1. CuAu-ordered CuInS2 (space group P-4m2), (110) plane strained biaxially by +1.5%: HSE06 theoretical direct band gap 1.137 eV, E(ε) − E(0) 2.078 meV atom⁻¹, mean in-plane stress σ_∥ (positive = tensile) 1.019 GPa; vs expt.: unstrained CuInS2 (chalcopyrite, I-42d): band gap 1.5 eV
2. NaSbTe2 (space group R3m): AK13 theoretical direct band gap 1.563 eV; vs expt.: NaSbTe2 (alloy, Fm-3m): band gap 0.47 eV
3. ordered Mg0.2Cd0.8S (space group I-4m2): HSE06 theoretical direct band gap 2.476 eV
4. SnHgSe2 (space group P63mc): sX-LDA theoretical direct band gap 0.673 eV, direction-averaged hole mass m_h (harmonic mean) 0.413 mₑ
5. RbPtO6Br (space group P312): HSE06 theoretical direct band gap 3.082 eV
6. ZnIn2SnN4 (space group I-4), strained +4.5% in shear between [100] and [001]: HSE06 theoretical direct band gap 0.745 eV, E(ε) − E(0) 8.946 meV atom⁻¹, τ 4.501 GPa
7. ordered Cd0.75Zn0.25Se (space group Amm2), strained +2.4% in shear between [010] and [100]: HSE06 theoretical direct band gap 1.542 eV, E(ε) − E(0) 0.549 meV atom⁻¹, τ 0.267 GPa
8. ordered Si0.5Ge0.5 (space group P3m1), 3 GPa: PBEsol theoretical direct band gap 0.752 eV
9. Ga6P2As3Sb (space group P-4m2), (001) in-plane biaxial strain of +3%, no out-of-plane cell relaxation: PBEsol (remark: doubtful: the gap is so narrow that the bands may be crossed or inverted) theoretical direct band gap 0.115 eV
10. CaTlO6Br (space group P312): GAM theoretical direct band gap 0.780 eV
11. ordered Cd3BeSe2.5Te1.5 (space group P3m1): SCAN theoretical direct band gap 0.408 eV
12. NaLaRuH6 (space group F-43m), strained +2.25% in shear between [001] and [110]: HISS theoretical direct band gap 4.527 eV